Computed values

Within TPSS, BaTeSe2 (space group P4mm) is found to have a DOS within ~0.4 eV of E_F of 0.203 states/eV per atom.

Within PBEsol, WRu (space group P-1) (remark: doubtful: it relaxed to a cell whose proportions differ from the given one's by over 8%) is found to have a DOS within ~0.4 eV of E_F of 0.783 states/eV per atom, an unscreened plasma energy averaged over polarisation directions of 5.460 eV and a directionally averaged resistivity–mean free path product of 9.261 10⁻¹⁶ Ω m².

TiSn3Se8 (space group P2/m, #10) was studied in LDA (VWN), where its DOS within ~0.4 eV of E_F equals 0.327 states/eV per atom.

Within MS0, Zr4C3P (space group Pm-3m, #221) is found to have a DOS within ~0.4 eV of E_F of 0.212 states/eV per atom and an energy of mixing ΔE_mix (reference states: ZrC and ZrP, both in space group Fm-3m) of 202.8 meV per atom.

In5AlN3P3 (space group P3m1, #156) (+5.4% shear strain between [0001] and [1-100]) was studied in MS-B86bl, where its DOS within ~0.4 eV of E_F equals 0.060 states/eV per atom, its elastic strain energy equals 5.568 meV per atom and its shear stress τ equals 1.622 GPa.

Within SCAN, ordered Ta0.25Nb0.75C (space group I4/mmm, #139) is found to have a DOS within ~0.4 eV of E_F of 0.342 states/eV per atom.

As measured, MnB2 (P6/mmm) has an ordered moment of 2.6 μB (powder, for Mn, neutron diffraction). MnB2 (space group Cmmm, #65) was studied in AM05+SOC (remark: not the ground state), where its DOS within ~0.4 eV of E_F equals 0.465 states/eV per atom, its maximum local spin moment equals 1.954 Bohr magnetons and its magnitude of the largest atomic orbital magnetic moment equals 0.006 Bohr magnetons.

VP (space group P-6m2, #187) was studied in HSE06 (remark: doubtful: the average over energy may be far from the value at the Fermi level itself, and can even change the other way), where its DOS within ~0.4 eV of E_F equals 0.271 states/eV per atom.

Within PBEsol, Sc2Au3Ag (space group P4mm, #99) is found to have a DOS within ~0.4 eV of E_F of 0.351 states/eV per atom.

Ca2La4Sn2CN (space group I4/mmm) was studied in vdW-DF, where its DOS within ~0.4 eV of E_F equals 0.362 states/eV per atom and its maximum phonon frequency at Γ (simulation cell) equals 389.8 cm⁻¹.

Within PBEsol, ordered Ba0.5Ca0.5Mo2O4 (space group Amm2, #38) (+3.6% uniaxial strain along [001], other dimensions held) is found to have a DOS within ~0.4 eV of E_F of 0.326 states/eV per atom, an elastic strain energy of 15.43 meV per atom and a uniaxial stress (tension positive) of 11.59 GPa.

Nb8Ni3Ru (space group C2/m) (-3% biaxial strain in the (001) plane) was studied in PBEsol, where its DOS within ~0.4 eV of E_F equals 0.985 states/eV per atom, its elastic strain energy equals 23.72 meV per atom and its average in-plane stress (tensile positive) equals -8.282 GPa.